{"formula": "NbMoCN", "sg": "P3m1", "case": "+1.2% biaxial strain in the (0001) plane", "xc": "GGA-PBE", "volume [Å³ per atom]": 11.0}
{"formula": "tetragonal Ruddlesden-Popper Hf2Sr3O7", "case": "uniaxial [110] strain of +1.2%", "xc": "GGA-PBE", "hole mass (harmonic mean over directions) [m_e]": 1.415, "energy relative to the unstrained cell [meV/atom]": 1.170, "uniaxial stress, positive in tension [GPa]": 2.230}
{"formula": "InAlSb2", "sg": "R3m", "xc": "PET-OMAD-S (machine-learned potential)", "bulk modulus [GPa]": 47}
{"formula": "PTeAsSe2", "case": "isolated sheet, +1.5% in-plane uniaxial strain perpendicular to the shortest lattice vector", "xc": "LAK", "remark": "doubtful", "electron affinity [eV]": 4.53}
{"formula": "V17Lu2C3", "sg": "R-3m", "xc": "GGA-PBE", "largest spin moment on one atom [μB]": 0.000}
{"formula": "Sn6NiCo2", "sg": "P-3m1", "xc": "MS2", "density of states within about 0.2 eV of the Fermi level [states/eV per atom]": 0.354}
{"formula": "RhSr2O2S2", "sg": "Imm2", "case": "+2% equibiaxial strain in (001)", "xc": "GGA-PBE", "volume [Å³ per atom]": 19.2}
{"formula": "MgHg2SeTe2", "sg": "Imm2", "xc": "PET-OMat-S (machine-learned potential)", "volume [Å³ per atom]": 33.6}
{"formula": "Ta2NbZrSi2", "sg": "Amm2", "case": "at 6 GPa", "xc": "LDA", "density of states within about 0.2 eV of the Fermi level [states/eV per atom]": 0.664}
{"formula": "SnTi2Sr3O9", "sg": "P4/mmm", "case": "+4.5% biaxial strain parallel to (001), zero out-of-plane strain", "xc": "GGA-PBE", "energy relative to the unstrained cell [meV/atom]": 52.42, "mean in-plane stress, positive in tension [GPa]": 13.25}
{"formula": "SnCdCa2F8", "sg": "P4mm", "xc": "LDA", "electron effective mass [electron masses]": 0.78}
{"formula": "Si2Bi2O", "sg": "I4/mmm", "case": "at 1 GPa", "xc": "PBE+D3(BJ)", "volume [Å³ per atom]": 29.0}
{"formula": "ZrCdO2Br2", "sg": "P4mm", "case": "at 4 GPa", "xc": "PBE+D3(BJ)", "volume [Å³ per atom]": 17.4}
{"formula": "CsLaS2", "sg": "R-3m", "case": "+3% shear strain between [0001] and [1-100]", "xc": "PBE+D3", "energy relative to the unstrained cell [meV/atom]": 1.779, "shear stress [GPa]": 0.592}
{"formula": "V2Ta2Se3STe4", "case": "isolated sheet, at the lattice parameters of Ta2Nb2Se3STe4", "xc": "GGA-PBEsol", "work function [eV]": 5.14}
{"formula": "tetrataenite (FeNi)", "xc": "GGA-PBE", "density of states within about 0.2 eV of the Fermi level [states/eV per atom]": 0.637, "mean Fermi velocity [10⁵ m/s]": 4.648, "spin polarisation near the Fermi level [%]": -49.19, "largest spin moment on one atom [μB]": 2.816, "expt.": "Fe0.5Ni0.5 (alloy, Fm-3m): ordered moment = 2.54 μB (single crystal, for Fe, 300 K, disordered, neutron scattering)"}
{"formula": "α-Fe2O3", "sg": "R-3c", "xc": "MACE-MPA-0 (machine-learned potential)", "volume [Å³ per atom]": 10.9, "expt.": "volume = 10.04 Å³/atom (diffraction)"}
{"formula": "W2ZnCdO8", "sg": "P2", "case": "+1.5% equibiaxial strain in (100)", "xc": "GGA-PBEsol", "volume [Å³ per atom]": 12.0}
{"formula": "ordered Hf0.5Zr0.5O2", "sg": "I-4m2", "xc": "GGA-PBEsol", "elastic constant C33 [GPa]": 226.9, "elastic constant C44 [GPa]": 22.27}
{"formula": "Sn2ZrBa3O9", "sg": "P-3m1", "xc": "r²SCAN", "elastic constant C33 [GPa]": 292.0, "elastic constant C44 [GPa]": 101.5}
{"formula": "YInSc2O6", "sg": "R32", "case": "at 16 GPa", "xc": "GGA-PBEsol", "lattice constant a [Å]": 5.454, "lattice constant c [Å]": 13.05, "density [g/cm³]": 5.774, "mean distance to the nearest neighbour [Å]": 2.025, "shortest distance from Y to its first shell of neighbours [Å]": 2.110, "longest distance from Y to its first shell of neighbours [Å]": 2.110}
{"formula": "Ru11Mo", "sg": "R32", "case": "uniaxial [1-100] strain of -1%", "xc": "GFN1-xTB (tight binding)", "energy relative to the unstrained cell [meV/atom]": 1.397, "uniaxial stress, positive in tension [GPa]": -3.350}
{"formula": "Mn3NiN", "sg": "P-4m2", "case": "-2.4% biaxial strain in the (001) plane", "xc": "GGA-PBEsol", "magnetic moment [μB per atom]": 0.00}
{"formula": "TaS2", "case": "isolated sheet, in-plane strain: +0.75%, biaxial", "xc": "GGA-PBEsol", "density of states within about 0.2 eV of the Fermi level [states/eV per atom]": 0.502, "energy relative to the unstrained cell [meV/atom]": 1.183, "mean in-plane stress, positive in tension [N/m]": 0.927}